DFT results

Q: What does HSE06 hybrid DFT give for Cs2Sr3Si4Te4O24 (R-3)?
A: The theoretical band gap is 4.75 eV.

Task: estimate the r²SCAN+U result for murdochite-type Ni6MnO8 (remark: the magnetic order is undecided).
Answer: maximum local magnetic moment 2.67 μ_B, μ_0M_s 0.24 T and FM stabilisation energy against the most favourable competing order -93 meV per magnetic atom

Task: estimate the r2SCAN meta-GGA result for hexagonal Ta3B2C2 (P-6m2).
Answer: heat of formation -0.67 eV per atom

Q: What does r²SCAN+rVV10 give for trigonal WB2S4 (P3m1)?
A: The density is 5.07 g/cc, the ΔE vs. competing phases is 14 meV per atom and the cohesive energy of the solid is 5.42 eV per atom.

Task: estimate the r²SCAN+rVV10 result for trigonal MnHf3Se7 (P-3).
Answer: net magnetic moment μ 0.00 Bohr magnetons per atom

Task: estimate the r2SCAN meta-GGA result for orthorhombic CaMgSi (Pnma).
Answer: atomic volume 22.8 A^3/atom
In the lab, it shows a volume of 22.93 Å³/atom (296 K, diffraction).

Q: What does HSE06+D3 give for trigonal PbF3 (P-31c)?
A: The theoretical band gap is 4.49 eV.

Q: What does r2SCAN meta-GGA give for orthorhombic Ba2TiO4 (Fmm2)?
A: The heat of formation is -3.27 eV per atom.
In the lab, Ba2TiO4 (P21/c) shows a formation enthalpy of -538 kcal/mol (298 K).